Computed values

crystal, space group, case, experiment, theory, remark, result
Y4InSe3, I4/mmm, "(100) surface, 14.5 Å film", -, r2SCAN, -, density of states N(E) averaged over approximately EF ± 0.2 eV 0.291 states/eV per atom
UCoAs₂ (100) surface, P4/nmm, 5.9 Å film, -, PBEsol, -, electron work function 3.8 eV
BaSr, I41/amd, "(001) surface, 9.6 Å film", -, N12-SX, -, electron work function 2.3 eV
In₃Au₃PdSn₂, P3m1, "neutral indium monovacancy (V_In) (4-fold site), 36-atom cell, from the pure elements", -, PBEsol, doubtful: a reported test of magnetic order or of stability may not show what is said of it, E_f 0.8 eV
1T-titanium diselenide, -, -, band gap 0.07 eV, OFR2, -, calculated band gap 0.0 eV
nickel phosphorus triselenide (NiPSe₃), C2/m, "nanosheet, 1 layer", -, r²SCAN+rVV10, not the ground state, magnetic moment per atom 0.4 μB/atom
NpFe2Si2, I4/mmm, "(100) surface, 7.8 Å film", -, PBEsol, doubtful, density of states N(E) averaged over approximately EF ± 0.2 eV 1.878 states/eV per atom; degree of spin polarisation around EF 77.79 %
Bi₂OSF₂ (110) surface, Pmc2₁, 6.9 Å film, -, PBEsol, -, surface formation energy 0.3 J/m^2